Simulation summary

According to r2SCAN, hexagonal titanium monosulfide (TiS) (P-6m2, no. 187) has a volume of 14.9 Å³ per atom. When TiS (R-3m) is measured, the volume is 14.86 Å³/atom (diffraction). According to r2SCAN, monoclinic sodium azide (NaN$_{3}$) (C2/m, no. 12) has a volume of 14.0 Å³ per atom.